Simulation summary

In the lab, TiCo (Pm-3m) shows a formation enthalpy of -82.6 kJ/mol (298 K, direct synthesis calorimetry).
Q: What does DFT-HSE06 give for TiCo (space group Cmcm) (remark: doubtful: it includes the strain energy of another functional's geometry)?
A: The energy of formation is -0.17 eV/atom.

Q: What does DFT-PBEsol give for TiTaNbIr (space group F-43m)?
A: The energy of formation is -0.49 eV/atom.

Task: estimate the MS-B86bl result for BaLa3 (space group R-3m) (remark: doubtful: it includes the strain energy of another functional's geometry).
Answer: energy of formation 0.11 eV/atom

Task: estimate the HSE06+D3(BJ) result for a sheet of V2MoSe6 (space group C2/m) (1 layer) (remark: doubtful: it includes the strain energy of another functional's geometry).
Answer: energy of formation -0.54 eV/atom

Task: estimate the DFT-r2SCAN result for Cr5WOs2S8 (space group P1).
Answer: energy of formation -0.34 eV/atom

Task: estimate the PET-MAD-S 1.6 (machine-learned potential) result for BeZn3Te2S2 (space group Cmm2).
Answer: energy of formation -0.74 eV/atom

Q: What does DFT-HSE06 give for LaRhSb2 (space group P4/nmm) (remark: doubtful: it includes the strain energy of another functional's geometry)?
A: The energy of formation is -1.03 eV/atom.

Task: estimate the MS-PBEl result for Zr2TaNb2VN2 (space group I4mm) (remark: doubtful: it includes the strain energy of another functional's geometry).
Answer: energy of formation -0.81 eV/atom

Task: estimate the DFT-PBEsol result for CuMn2Sn2 (space group Pmma).
Answer: energy of formation 0.02 eV/atom

Task: estimate the DFT-PBEsol result for LaIrAs2 (space group R-3m).
Answer: energy of formation -0.94 eV/atom

Task: estimate the TM result for CuAsO4 (space group I41md) (remark: doubtful: it includes the strain energy of another functional's geometry).
Answer: energy of formation -0.91 eV/atom

Task: estimate the PET-MAD-S 1.6 (machine-learned potential) result for TiPdSi2 (space group P4/mmm).
Answer: energy of formation -0.52 eV/atom

Task: estimate the DFT-PBEsol result for Rh4NiSi2 (space group R-3m).
Answer: energy of formation -0.61 eV/atom

Q: What does r2SCAN+D3(BJ) give for BiSb3S2Se4 (space group Pm)?
A: The energy of formation is -0.32 eV/atom.

Q: What does MS0 give for Cs2RbScF6 (space group Fm-3m)?
A: The energy of formation is -3.39 eV/atom.

Q: What does PET-OMat-S+D3(BJ) (machine-learned potential) give for HfVSnS6 (space group Cm)?
A: The energy of formation is -0.99 eV/atom.

Q: What does r2SCAN+rVV10+SOC give for Ba6Pt2Au (space group P-31m) (remark: doubtful: it includes the strain energy of another functional's geometry)?
A: The energy of formation is -0.59 eV/atom.

Q: What does DFT-r2SCAN give for YRhBi2 (space group P4/nmm)?
A: The energy of formation is -0.62 eV/atom.

Q: What does rev-vdW-DF2 give for Nb2AgF12 (space group P-1)?
A: The energy of formation is -2.78 eV/atom.

Q: What does LAK give for SrCaMg4Ag2 (space group Pmm2) (remark: doubtful: it includes the strain energy of another functional's geometry)?
A: The energy of formation is -0.09 eV/atom.

Task: estimate the vdW-DF2 result for Sr3Ni3Ga4 (space group R3m) (remark: doubtful: it includes the strain energy of another functional's geometry).
Answer: energy of formation -0.43 eV/atom

Task: estimate the DFT (LDA) result for Ti2MoGe2 (space group P4/mbm) (remark: doubtful: it includes the strain energy of another functional's geometry).
Answer: energy of formation -0.61 eV/atom

Task: estimate the DFT-HSE06 result for Hf3ZrV4C6N2 (space group Pm).
Answer: energy of formation -0.94 eV/atom

Q: What does WC give for Nb2VGa3F18 (space group P-1) (remark: doubtful: it includes the strain energy of another functional's geometry)?
A: The energy of formation is -2.76 eV/atom.

Task: estimate the DFT-r2SCAN result for Ca3LaRh4Sn8 (space group Cm).
Answer: energy of formation -0.73 eV/atom

Q: What does DFT-PBEsol give for Ba2Mg6Si3 (space group P-62m)?
A: The energy of formation is -0.25 eV/atom.

Q: What does DFT-r2SCAN give for TaNbP2 (space group C2)?
A: The energy of formation is -1.07 eV/atom.

Task: estimate the PET-OMat-S (machine-learned potential) result for Ta5Nb3N8 (space group Amm2).
Answer: energy of formation -1.10 eV/atom

Task: estimate the DFT-PBEsol result for Ca6Sc2Cu3Au5 (space group I4mm).
Answer: energy of formation -0.50 eV/atom

Task: estimate the r2SCAN+rVV10 result for PtCu5Ni (space group P1) (remark: doubtful: it includes the strain energy of another functional's geometry).
Answer: energy of formation -0.06 eV/atom

Q: What does DFT-HSE06 give for Ti3VS8 (space group Immm) (remark: doubtful: it includes the strain energy of another functional's geometry)?
A: The energy of formation is -1.20 eV/atom.

Q: What does PET-OMat-S (machine-learned potential) give for Sc4NiCu3 (space group P4/mmm)?
A: The energy of formation is -0.33 eV/atom.